DFT results

* hexagonal NaBeAs (P63/mmc, no. 194): r2SCAN lattice parameter along the a axis 3.814 Å, c-axis lattice parameter 8.888 Å; vs expt.: a = 3.82, c = 8.948 Å (single crystal, powder and single-crystal diffraction)